DFT results

- C18H16N4O2 (space group P-1): HSE06+D3(BJ) cell volume per atom 9.1 A^3/atom; vs experiment: volume = 9.82 Å³/atom (293 K, diffraction)
- TaRu2In (space group Fm-3m): LDA (remark: doubtful: the average over energy may be far from the value at the Fermi level itself, and can even change the other way) density of states within about 0.2 eV of the Fermi energy 0.159 states/eV per atom
- Sr2CuGa (space group R3m): r²SCAN formation energy from the elements -0.28 eV per atom
- LiZr4In (space group Cmmm): r²SCAN cell volume per atom 22.0 A^3/atom